{"formula": "C22H12N2O2S", "sg": "P-1, triclinic", "xc": "rVV10", "longest distance from H to its first shell of neighbours [Å]": 1.092}
{"formula": "CoNiC2", "sg": "Pm, monoclinic", "xc": "r2SCAN meta-GGA", "volume [Å³/atom]": 7.9}
{"formula": "Ta2TiWCo8", "sg": "P-4m2", "case": "at 8 GPa", "xc": "DFT-LDA", "calculated band gap [eV]": 0.00}
{"formula": "Lu2SiSe", "sg": "R-3m, rhombohedral", "xc": "HSE06 hybrid DFT", "volume [Å³/atom]": 23.4}
{"formula": "C18H10Cl2O2S2", "sg": "P-1, triclinic", "case": "uniaxial [100] strain of -2.4%", "xc": "HSE06+D3(BJ)", "calculated smallest direct gap [eV]": 2.003, "observed": "unstrained C18H10Cl2O2S2 (P-1): optical gap 2.08 eV (295 K, optical spectroscopy)"}
{"formula": "ZrVS3Se", "sg": "Pm, monoclinic", "xc": "PBEsol+DMFT", "largest lasting moment of a d shell in the paramagnet [μB]": 0.963, "largest instantaneous moment of a d shell [μB]": 1.930, "mass enhancement of the quasiparticles": 1.780}
{"formula": "LaLi3Al2", "sg": "P6/mmm, hexagonal", "case": "under uniaxial strain of +1% in the [11-20] direction, other dimensions fixed", "xc": "DFT-LDA", "remark": "doubtful: the cells may differ in a second way, such as a distortion that only some of them made, so their differences needn't come from the stated change", "density of states within about 0.2 eV of the Fermi level [states/eV per atom]": 0.751}
{"formula": "orthorhombic AgCNS", "case": "uniaxial [001] strain of +1%", "xc": "r2SCAN meta-GGA", "electron effective mass [m_e]": 0.79}
{"formula": "WNi2Si2", "sg": "I4/mmm, tetragonal", "xc": "SevenNet-0 (machine-learned potential)", "elastic constant C11 [GPa]": 88.94, "elastic constant C12 [GPa]": 262.6, "elastic constant C13 [GPa]": 196.1, "elastic constant C33 [GPa]": 309.9, "elastic constant C44 [GPa]": 14.70}
{"formula": "Ca4H6BrCl", "sg": "C2/m, monoclinic", "case": "uniaxial [010] strain of +1.5%", "xc": "HSE06 hybrid DFT", "lattice constant a [Å]": 15.06, "lattice constant b [Å]": 3.937, "lattice constant c [Å]": 6.688, "density [g/cm³]": 2.639, "mean distance to the nearest neighbour [Å]": 2.418, "shortest distance from Cl to its first shell of neighbours [Å]": 3.040}
{"formula": "MgCd2Te3", "sg": "C2, monoclinic", "case": "+1.5% shear, axes [100] and [010]", "xc": "optB88-vdW", "electron effective mass [m_e]": 0.08}
{"formula": "ZrTiZnGa", "sg": "I-4m2", "case": "-3.6% biaxial strain in the (001) plane, other dimensions held", "xc": "r2SCAN meta-GGA", "mean distance to the nearest neighbour [Å]": 2.795, "shortest distance from Ga to its first shell of neighbours [Å]": 2.795, "longest distance from Ga to its first shell of neighbours [Å]": 2.848}
{"formula": "Zr3W2", "sg": "I4/mmm, tetragonal", "case": "in the Ta3W2 lattice", "xc": "PET-MAD-S 1.6 (machine-learned potential)", "bulk modulus [GPa]": 197}
{"formula": "MnCo2In", "sg": "Fm-3m, cubic", "case": "in the MnCo2Al lattice", "xc": "r2SCAN meta-GGA", "elastic Debye temperature [K]": 504.4}
{"formula": "HfZr3SnO10", "sg": "R3m, rhombohedral", "xc": "r2SCAN meta-GGA", "formation energy [eV/atom]": -3.34}
{"formula": "Y3C2", "sg": "R-3m, rhombohedral", "case": "P = 1 GPa", "xc": "GGA-PBEsol", "density of states within about 0.2 eV of the Fermi level [states/eV per atom]": 0.389}
{"formula": "Cd2SnSTeSe", "sg": "Cmcm, orthorhombic", "xc": "r2SCAN meta-GGA", "formation energy [eV/atom]": -0.47}
{"formula": "Pb4Cd2Se5Te", "sg": "P-3m1, trigonal", "xc": "rVV10", "electron effective mass [m_e]": 0.15}
{"formula": "In4PbGe3Te4", "sg": "Pm, monoclinic", "case": "(001) biaxial strain, ε = +0.75%", "xc": "BEEF-vdW", "energy relative to the unstrained cell [meV/atom]": 0.711, "mean in-plane stress, positive in tension [GPa]": 0.469}
{"formula": "vacancy-ordered double perovskite Rb2SeBr6", "case": "under uniaxial strain of +2.4% in the [111] direction, other dimensions fixed", "xc": "HSE06 hybrid DFT", "remark": "doubtful", "electron effective mass [m_e]": 0.44}
{"formula": "Ga2TaSbO8", "sg": "Cmmm", "xc": "HSE06 hybrid DFT", "calculated band gap [eV]": 3.46}
{"formula": "SNF", "sg": "P-421c, tetragonal", "xc": "r2SCAN+D3(BJ)", "density [g/cm³]": 2.566, "mean distance to the nearest neighbour [Å]": 1.575, "shortest distance from N to its first shell of neighbours [Å]": 1.540, "observed": "density 2.326 g/cm³"}
{"formula": "CoNi2Cu2Al5", "sg": "P4mm, tetragonal", "xc": "PET-OMat-S (machine-learned potential)", "shear modulus (Hill average) [GPa]": 55.99, "Young's modulus (Hill average) [GPa]": 148.5, "elastic constant C11 [GPa]": 172.7, "elastic constant C12 [GPa]": 128.9, "elastic constant C13 [GPa]": 127.0, "elastic constant C33 [GPa]": 169.1}
{"formula": "Sc2CoGaGe", "sg": "C2/m, monoclinic", "xc": "r2SCAN meta-GGA", "density [g/cm³]": 5.667, "mean distance to the nearest neighbour [Å]": 2.534, "lattice constant a [Å]": 9.811, "lattice constant b [Å]": 4.004, "lattice constant c [Å]": 9.687, "β of the conventional cell [°]": 116.2}